Calculated properties

r2SCAN+rVV10 gives monoclinic SbAlP2 (Cm) a mh* (harmonic average over directions) of 0.799 m_0.
DFT-PBE predicts that cubic K2NaAlF6 (Fm-3m) has a mean atomic volume of 14.1 Å³ per atom. Measurements on it find a volume of 13.36 Å³/atom (diffraction).